Calculations on cubic Mg3O4Zn (No. 221) ((001) biaxial strain, ε = -2%) with PBEsol+D3(BJ) yield an electron band mass of 0.28 mₑ.
With PBEsol, we obtain for InAl2N2As (I-4m2) a lowest zone-center optical phonon frequency (negative if imaginary) of 113.1 1/cm.
Calculations on tetragonal ClLaO (No. 129) (at p = 3 GPa) with PBEsol yield a dilatation ΔV/V of -3.376 %.
Calculations on tetragonal Ga3P2Sb (No. 119) with PW91+SOC yield an electron band mass of 0.07 mₑ.
With PET-MAD-S 1.6 (machine-learned potential), we obtain for antifluorite Rb2S (No. 225) (+0.75% axial strain in the [001] direction) a strain energy of 0.166 meV per atom and a uniaxial stress (tension positive) of 0.188 GPa.
Calculations on NaCl-type SrTe with PBEsol yield a length of lattice vector a of 6.615 angstrom, a density of 4.938 g cm⁻³, an average nearest-neighbor distance ⟨dNN⟩ of 3.308 angstrom and a mean Sr–neighbor distance (6 nearest neighbors) of 3.308 angstrom. When it is measured, a = 6.66 Å (NaCl type, 298 K) and the density is 4.83 g/cm³ (rock-salt).
With PBEsol, we obtain for Cd2ZnS3 (P3m1) a Hill shear modulus of 20.67 GPa, a VRH Young's modulus of 56.08 GPa, an elastic tensor component C11 of 95.38 GPa, an elastic tensor component C12 of 48.64 GPa and an elastic tensor component C13 of 46.33 GPa.
Calculations on hexagonal LiPd (No. 187) with PBE yield a DOS within ~0.2 eV of EF of 0.321 states/eV per atom, a mean Fermi speed of 7.414 10⁵ m/s, an isotropically averaged Drude plasma energy of 5.966 eV, an in-plane Drude plasma frequency of 6.908 eV, a Drude plasma energy ħω_p along the c axis of 3.367 eV and a direction-averaged ρλ of 12.00 10⁻¹⁶ Ω m².
With PBEsol, we obtain for trigonal As2CaZn2 (No. 164) (at p = 2 GPa) a dilatation ΔV/V of -2.875 %.
With PBEsol, we obtain for rock salt BrK a Poisson's ratio from the Hill-averaged bulk and shear moduli of 0.276, a longitudinal wave speed cL in a polycrystal of 3.066 km/s, a transverse wave speed cT in a polycrystalline solid of 1.705 km/s and an elastic Debye temperature θD of 172.5 K. Experimentally, it has a Poisson's ratio of 0.3 (rocksalt), a longitudinal speed of sound of 3.08 km/s (at 298 K), a transverse speed of sound of 1.696 km/s (rock salt, single crystal, 300 K, Hill average of single-crystal constants, ultrasonic pulse) and a Debye temperature of 177 K (calorimetric, low-temperature limit).
With PBE0, we obtain for calcite-type BInO3 a calculated E_gap of 5.46 eV. In experiments on it, the band gap is 5.4 eV (powder).
Calculations on orthorhombic PtRe (No. 51) with PET-OMAD-S (machine-learned potential) yield a B0 of 321 GPa.